Computed values

According to DFT-HSE06, Ba2ThHfO6 (C2/m) has a cell volume per atom of 16 A^3/atom.
At the DFT (LDA) level, Mg8Zr2As3Se7 (P-6m2) shows a cell volume per atom of 20 A^3/atom.
At the DFT-PBE level, TaBeB (P63/mmc) shows a cell volume per atom of 10 A^3/atom.
According to r2SCAN+D4, GeS2OF6 (P1) has a cell volume per atom of 16 A^3/atom.
At the DFT-r2SCAN level, Ag2SnSbSe4 (R-3m) shows a cell volume per atom of 23 A^3/atom.
According to DFT-r2SCAN, UIr2BeSi (P4/nmm) has a cell volume per atom of 16 A^3/atom.
According to r2SCAN+U, Li4Fe2Zr2O9 (P-1) has a cell volume per atom of 11 A^3/atom.
Experimentally, CaIn2P2 (P63/mmc) has a volume of 24.39 Å³/atom (90 K, diffraction). At the DFT-PBE level, CaIn2P2 (R-3m) shows a cell volume per atom of 25 A^3/atom.
At the r2SCAN+rVV10 level, Th2GeSiF16 (Pm) shows a cell volume per atom of 15 A^3/atom.
At the DFT-r2SCAN level, Sr3LaN6 (R3c) shows a cell volume per atom of 16 A^3/atom.
According to DFT-PBE, V2AlB6 (R-3m) has a cell volume per atom of 8 A^3/atom.
At the r2SCAN+rVV10 level, InSbTe2 (R-3m) shows a cell volume per atom of 31 A^3/atom.